HSE06 hybrid DFT gives Y2CoPtC (P4/mmm) (remark: without LO-TO splitting) a highest-frequency Γ mode without LO–TO splitting of 823 cm-1. As measured, unstrained NbS2 (3-layer polytype, R3m) has a highest zone-centre phonon of 450 cm⁻¹ (Raman spectroscopy). optB88-vdW predicts that NbS2 (niobium disulphide) (R-3m) ((0001) in-plane biaxial strain of -1.5%) (remark: without LO-TO splitting) has a highest-frequency Γ mode without LO–TO splitting of 394 cm-1. DFT (PBEsol) predicts that CaVZnF6 (P312) (remark: without LO-TO splitting) has a highest-frequency Γ mode without LO–TO splitting of 440 cm-1. r2SCAN meta-GGA gives CuZn2GaTe4 (I-42m) ((100) in-plane biaxial strain of +0.8%) (remark: without LO-TO splitting) a highest-frequency Γ mode without LO–TO splitting of 199 cm-1. r2SCAN meta-GGA gives Ga8P5Sb3 (Pm) (remark: without LO-TO splitting) a highest-frequency Γ mode without LO–TO splitting of 372 cm-1. PET-MAD-S 1.6 (machine-learned potential) gives YRh2Sn (I4/mmm) (remark: doubtful: it relaxed to a cell whose proportions differ from the given one's by over 8%; without LO-TO splitting) a highest-frequency Γ mode without LO–TO splitting of 197 cm-1. r2SCAN meta-GGA gives NbIrCo (P6_3/mmc) (+2.4% strain applied along the [11-20] axis) (remark: without LO-TO splitting) a highest-frequency Γ mode without LO–TO splitting of 248 cm-1. DFT (PBEsol) predicts that NbW4TiC6 (P-6m2) (remark: without LO-TO splitting) has a highest-frequency Γ mode without LO–TO splitting of 744 cm-1. BLYP gives CdSc3N (Pm-3m) (remark: without LO-TO splitting) a highest-frequency Γ mode without LO–TO splitting of 397 cm-1. r2SCAN meta-GGA predicts that ordered Hf0.5Ti1.5N (Amm2) (remark: without LO-TO splitting) has a highest-frequency Γ mode without LO–TO splitting of 614 cm-1. r2SCAN meta-GGA predicts that ScZr3O (Pm-3m) (remark: without LO-TO splitting) has a highest-frequency Γ mode without LO–TO splitting of 443 cm-1. GFN1-xTB (tight binding) predicts that CGe2Si5 (I-42m) (remark: without LO-TO splitting) has a highest-frequency Γ mode without LO–TO splitting of 515 cm-1.